Computed values

CdHgZn4S4Se2 (space group Cm) was studied in HSE06, where its V/N equals 22.7 A^3/atom.
Within LDA, monoclinic CdHg2ZnS4 (space group Cm) is found to have a V/N of 23.2 A^3/atom.
tetragonal CaAuZn2Si (space group I4mm) (-2.4% [100] uniaxial strain) was studied in r²SCAN, where its V/N equals 18.4 A^3/atom.
CsBaGaCl6 (space group P312) was studied in MACE-MPA-0+D3(BJ) (machine-learned potential), where its V/N equals 36.8 A^3/atom.
SiN2 (space group Pa-3) was studied in PET-MAD-S 1.6 (machine-learned potential), where its V/N equals 7.3 A^3/atom.
monoclinic Li2HgSiS3Te (space group Cm) was studied in r2SCAN+D3(BJ)-ATM, where its V/N equals 22.4 A^3/atom.
rhombohedral Au2CuSn (space group R3m) was studied in HISS, where its V/N equals 19.0 A^3/atom.
tetragonal Ca2RuN2 (space group I4/mmm) was studied in LDA, where its V/N equals 14.9 A^3/atom.
rhombohedral Cd3HgS3Te (space group R3m) was studied in vdW-DF, where its V/N equals 29.5 A^3/atom.
Within HSE06, tetragonal La2RhNiB2N2 (space group P-4m2) is found to have a V/N of 13.3 A^3/atom.
monoclinic ordered In0.5Ga1.5O3 (space group Cm) was studied in LDA, where its V/N equals 11.2 A^3/atom.
Within LDA, monoclinic Nb3Ge5As (space group C2) is found to have a V/N of 15.8 A^3/atom.
Within PET-OMat-S (machine-learned potential), CrTi2SiC4 (space group P3m1) is found to have a V/N of 11.9 A^3/atom.
monoclinic CdHg2In3Sb3S3 (space group Cm) was studied in PBEsol, where its V/N equals 30.1 A^3/atom.
orthorhombic OsPd5 (space group Cmmm) was studied in r2SCAN+rVV10, where its V/N equals 14.5 A^3/atom.
cubic NbIrSi (space group F-43m) was studied in LDA, where its V/N equals 16.8 A^3/atom. Experimentally, NbIrSi (Pnma) has a volume of 14.76 Å³/atom (diffraction).
Within r²SCAN, orthorhombic Ba2C3 (space group Pnnm) is found to have a V/N of 23.4 A^3/atom.
Within r2SCAN+rVV10, Ba2CoAuN (space group P4/mmm) (at 3 GPa) is found to have a V/N of 22.0 A^3/atom.
trigonal ZrTi4MoN6 (space group P3m1) was studied in r²SCAN, where its V/N equals 10.0 A^3/atom.
tetragonal Mn2CdSi (space group P4/mmm) was studied in PBEsol, where its V/N equals 13.3 A^3/atom.
SnSiGe2 (space group R3m) was studied in GAM, where its V/N equals 26.6 A^3/atom.
Ga3B2P3Sb2 (space group R3m) was studied in PBEsol, where its V/N equals 19.2 A^3/atom.
Ti2GaS (space group R3m) was studied in HSEsol, where its V/N equals 15.5 A^3/atom.
Within HSE06, tetragonal WRh2Al (space group P4/mmm) is found to have a V/N of 13.7 A^3/atom.
Within MACE-MPA-0 (machine-learned potential), tetragonal ordered Hf0.75Zr0.25N (space group P4/mmm) is found to have a V/N of 11.8 A^3/atom.
hexagonal NbAu2 (space group P6/mmm) was studied in LAK, where its V/N equals 18.1 A^3/atom. As measured, it has a volume of 16.89 Å³/atom (diffraction).
orthorhombic SiTe (silicon monotelluride) (space group Cmc21) was studied in rev-vdW-DF2, where its V/N equals 28.3 A^3/atom.
orthorhombic RbNaAuAs (space group Ama2) was studied in LDA, where its V/N equals 26.4 A^3/atom.
Within PBEsol, triclinic MnCr2Se4 (space group P-1) is found to have a V/N of 18.5 A^3/atom.
hexagonal CaPtGa (space group P63/mmc) was studied in r²SCAN, where its V/N equals 21.2 A^3/atom. When CaPtGa (Pnma) is measured, the volume is 20.14 Å³/atom (diffraction).
HfNiCuAl (space group F-43m) was studied in PBEsol, where its V/N equals 14.0 A^3/atom.
cubic Nb6VPt (space group Pm-3) was studied in PET-OMat-S (machine-learned potential), where its V/N equals 17.6 A^3/atom.